First-principles data

| compound | space group | observed | theory | remark | magnetization M [μB/atom] |
|---|---|---|---|---|---|
| perovskite EuTiO₃ | Pm-3m | EuTiO3 (perovskite, slightly tetragonal at low temperature, I4/mcm): saturation moment per atom = 1.346 μB (powder, SQUID magnetometry) | revPBE | in its own antiferromagnetic order | 0.00 |
| Cr2GaC | P63/mmc | - | PBE+D3 | in its own antiferromagnetic order | 0.00 |
| garnet-type Co₃Al₂Si₃O₁₂ | - | - | B3LYP | in its own antiferromagnetic order | 0.00 |
| Sc₅Ga₃ | P6₃/mcm | - | MS2 | - | 0.00 |
| YCo₃B₂ | P6/mmm | - | r²SCAN+D3 | in its own antiferromagnetic order | 0.00 |
| B2 RuAl | - | - | r²SCAN+rVV10 | - | 0.00 |
| L12 YPd₃ | - | - | B3LYP | - | 0.00 |
| BaFe2Se3 | Pnma | - | AM05 | in its own antiferromagnetic order | 0.00 |
| HgCr₂Se₄ | Fd-3m | net moment = 0.857 μB/atom (give or take 0.1, at 2 K, by magnetometry, on a single crystal) | PBE0 | - | 0.86 |
| spinel LiTi₂O₄ | - | - | AM05 | - | 0.00 |
| FeSi-type CrSi | - | - | revTPSS | - | 0.29 |
| inverse spinel Fe₂TiO₄ | Imma | Fe2TiO4 (spinel, Fd-3m): saturation moment per atom = 0.0514 μB | revPBE+D3 | D3 may have made this false | 0.02 |